DFT results

[HSE06] Y-Au-Ag-Al compound YAuAgAl (Imm2): calculated energy band gap = 0.00 eV
[rVV10] Sc2AsPSe8 (C2): average volume per atom = 26.0 A^3/atom
[PET-OMAD-S (machine-learned potential)] γ-titanium aluminide: average volume per atom = 15.8 A^3/atom
[PET-OMat-S+D3(BJ) (machine-learned potential)] Al3B2As5 (Imm2), on the lattice of Ga3B2As5: lowest Γ-point phonon frequency excluding acoustic modes (imaginary reported as negative) = 75.22 cm⁻¹
[PBEsol] famatinite-type In3GaAs4 (I-42m): calculated energy band gap = 0.00 eV [experiment: In3GaAs4 (alloy, F-43m): band gap = 0.57 eV (13 K, photoluminescence)]
[HSE06] ordered Sc0.5In0.25Al0.25N (R-3m), +2% uniaxial strain along [0001]: calculated lowest direct band-gap energy E_dir = 3.301 eV
[TASK] ScYO2S (P4mm) (remark: doubtful): electron effective mass = 0.98 m_0
[vdW-DF3-opt1] Y-Rh-Zn compound Y3RhZn2 (P4/mmm): calculated energy band gap = 0.00 eV
[MACE-MPA-0 (machine-learned potential)] Ga2PN (P4/mmm): average volume per atom = 13.3 A^3/atom
[WC] V-Ru-Au-Zn compound VRuAuZn (F-43m): average DOS within approximately ±0.2 eV of the Fermi level = 1.152 states/eV per atom, average electron speed at the Fermi level = 2.335 10⁵ m/s, degree of spin polarisation around E_F = 36.37 %, maximum atom-resolved spin moment = 1.085 μ_B
[HSE06] ZrC2 (zirconium carbide) (P6/mmm): calculated energy band gap = 0.00 eV
[HSEsol+SOC] Ba-Cd compound BaCd5 (P6/mmm): calculated energy band gap = 0.00 eV